1. ScAlB2N4 (space group Pm), -2% uniaxial strain along [001]: SevenNet-0 (machine-learned potential) volume per atom 9 Å³ per atom
2. orthorhombic Ge₂N₂O (space group Cmc2₁): PBEsol distance from O to its farthest first-shell neighbor 1.768 Å
3. Ga2Al3Sb5 (space group Imm2), -2.25% biaxial strain in the (100) plane, other dimensions held: rSCAN computed Eg (direct) 1.268 eV
4. kesterite-type CZGSe, biaxial ε∥ = -3%, (100) plane: CHGNet 0.3.0 (machine-learned potential) volume per atom 22 Å³ per atom; vs expt.: unstrained Cu2ZnGeSe4 (I-42m): volume 21.73 Å³/atom (diffraction)
5. InS (space group Fm-3m): PBEsol density ρ 5.598 g/cm³, nearest-neighbor distance averaged over all atoms 2.793 Å, length of lattice vector a 5.586 Å, mean distance between the sulfur site and the 6 closest atoms 2.793 Å; vs expt.: InS (Pnnm): density 5.18 g/cm³
6. monoclinic lead diselenite (space group P2₁/c): PBE volume per atom 16 Å³ per atom; vs expt.: volume 15.58 Å³/atom (295 K, diffraction)
7. monoclinic Sn₂S₃Se (space group P2₁/m), biaxial ε∥ = -2.25%, (001) plane: PBE+D3(BJ) volume per atom 23 Å³ per atom
8. trigonal CdZn₂SSe₂ (space group P3m1): r2SCAN+D3(BJ) average high-frequency dielectric constant 6.125, n∞ (orientational average) 2.475